formula  symmetry  system  theory  remark  result  lab value
BeK₂F₄  I-42m, no. 121  -  DFT-r2SCAN  -  median energy of the optical transitions 19.29 eV  -
NiAs-type NbS  P63/mmc  -0.75% uniaxial strain along [11-20]  DFT-r2SCAN  -  volume 15.6 Å³ per atom  unstrained NbS (P63/mmc): volume 15.42 Å³/atom (diffraction)
rock-salt ZrC  Fm-3m  -  MACE-MPA-0 (machine-learned potential)  -  volume 13.2 Å³ per atom  volume 12.98 Å³/atom (298 K, diffraction)
Sr₂CuO₂I  R-3m, no. 166  -0.8% biaxial strain in the (0001) plane  DFT-HSE06  -  calculated band gap 4.14 eV  -
Ti₃Co₄  I4/mmm, no. 139  -  LDA (VWN)  -  density of states within about 0.2 eV of the Fermi level 1.409 states/eV per atom; spin polarisation near the Fermi level -56.52 %; largest spin moment on one atom 1.342 μB  -
C₂Sb₂O₆S₂  C2/c, no. 15  at 6 GPa  r2SCAN+D4+SOC  -  calculated band gap 1.87 eV  -
TiCu2Al  Fm-3m  -  HISS  -  bulk modulus 147 GPa  -
Cr₂AgSe₄  Fd-3m, no. 227  spins up-up-down-down  AM05  -  largest spin moment on one atom 2.749 μB; energy relative to the parallel start 119.5 meV per Cr atom  -
MgZnTe₂O₈  P2, no. 3  -  rSCAN  -  mean electron effective mass 0.32 electron masses  -
SrOs₂O₆  P6₃/mcm, no. 193  -  DFT-r2SCAN  -  density 7.369 g/cm³; mean distance to the nearest neighbour 2.022 Å; lattice constant a 5.311 Å; lattice constant c 10.41 Å  -
WTa₃S₇Te  Pm, no. 6  -  MS-B86bl  doubtful: it includes the strain energy of another functional's geometry  formation energy -0.80 eV per atom  -
RbCr₅S₈  C2/m, no. 12  -  DFT-HSE06  -  largest spin moment on one atom 3.087 μB  -
CrIr₂Rh  P4/mmm, no. 123  -  DFT-r2SCAN  -  formation energy -0.21 eV per atom  -
TaVN  P4/nmm, no. 129  -  MACE-MPA-0 (machine-learned potential)  -  lowest optical phonon at the zone centre (negative if imaginary) 64.02 cm⁻¹  -
HfCuGeSi  P4/nmm, no. 129  -  DFT-PBEsol  -  volume 15.4 Å³ per atom  -
ZnCdHg₃S₂Te₃  Pm, no. 6  +1% biaxial strain in the (001) plane, other dimensions held  DFT-PBEsol  -  energy relative to the unstrained cell 1.723 meV/atom; mean in-plane stress, positive in tension 1.023 GPa  -